Calculated properties

PbZn$_2$S$_3$ (P3m1) by HSE06 -> density 4.958 g/cm³, mean distance to the nearest neighbour 2.431 Å, lattice constant a 3.917 Å, lattice constant c 10.94 Å, mean distance from the Zn site to its 4 nearest neighbours 2.379 Å
FeCo$_3$Ag (Cmcm), on the lattice of FePd3Ag by PBEsol -> mean distance to the nearest neighbour 2.504 Å, mean distance from the Co site to its 12 nearest neighbours 2.711 Å
NaAu$_3$ZrSe$_2$S$_2$ (Cmm2) by PBEsol -> formation energy -0.63 eV/atom
Ga$_5$H$_9$ (I4mm) by HSE06+D3 (remark: doubtful: two programs disagree under rev-vdW-DF2) -> lattice constant a 8.806 Å, lattice constant c 6.269 Å
PdPt$_4$ (C2/m), at 8 GPa by vdW-DF-cx -> density of states within about 0.2 eV of the Fermi level 1.768 states/eV per atom
W3TaS2Se4Te2 (P3m1), P3m1 order with 0% unlike pairs by LDA -> theoretical band gap 0.00 eV
Fr$_3$Cs$_2$AgSbP (R3m) by PET-MAD-S 1.6 (machine-learned potential) -> volume 44.3 Å³/atom
Ti$_3$V$_3$MoCo (Fmm2) by HSE06 -> density of states within about 0.4 eV of the Fermi level 0.790 states/eV per atom
Al5PAs2Sb2 (I-4m2) by r2SCAN -> formation energy -0.45 eV/atom
SrAg2 (P6/mmm) by r2SCAN -> volume 26.7 Å³/atom; vs lab value: SrAg2 (Imma): volume = 25.57 Å³/atom (diffraction)
CdGeCl$_4$ (C2/m) by rev-vdW-DF2 -> mean distance from the Cl site to its 3 nearest neighbours 2.677 Å
Pd$_4$NiAuSn$_2$ (Pmmm) by r2SCAN -> density 12.02 g/cm³, mean distance to the nearest neighbour 2.785 Å, lattice constant a 3.924 Å, lattice constant b 4.015 Å, lattice constant c 8.057 Å, mean distance from the Au site to its 12 nearest neighbours 2.819 Å
LiSc$_2$BiO$_6$ (R3), -1.5% biaxial strain in the (0001) plane by PBEsol -> volume 11.7 Å³/atom
ordered In$_{0.5}$Al$_{0.5}$Se (I$\bar{4}$2d) by evGW0@r2SCAN -> theoretical band gap 2.37 eV
BaSrCaLaTe$_4$ (P2/m) by PBEsol -> bulk modulus 42 GPa
CeGa (R$\bar{3}$m) by OFR2 -> density of states within about 0.2 eV of the Fermi level 1.146 states/eV per atom, mean Fermi velocity 3.826 10⁵ m/s
Nb$_2$Au (C2/m) by WC -> density of states within about 0.2 eV of the Fermi level 0.908 states/eV per atom
Co$_2$PdSi$_2$ (P4/mbm), +1.2% biaxial strain in the (100) plane by TASK -> density of states within about 0.2 eV of the Fermi level 0.498 states/eV per atom
AsTe (Fm-3m) by r2SCAN -> formation energy 0.14 eV/atom
ordered CdSiP$_{0.5}$As$_{1.5}$ (Cm), P1 order with 50% unlike pairs by PET-OMat-S (machine-learned potential) -> bulk modulus 56 GPa
Cu2HgSnS4 (I-42m), at 2 GPa by PBEsol -> reflectance at 589 nm 27.97 %, refractive index at 589 nm 2.889, extinction coefficient at 589 nm 0.959, refractive index at 193 nm 2.047, extinction coefficient at 193 nm 1.844
BaAgPO4 (P-42c) by LDA (remark: doubtful: it includes the strain energy of another functional's geometry) -> formation energy -2.24 eV/atom
GaAl$_4$N$_2$P$_3$ (R3m) by PET-OMat-S (machine-learned potential) -> bulk modulus 97 GPa
Sr$_2$Bi$_2$O$_7$ (Imma) by SevenNet-0 (machine-learned potential) -> bulk modulus 97 GPa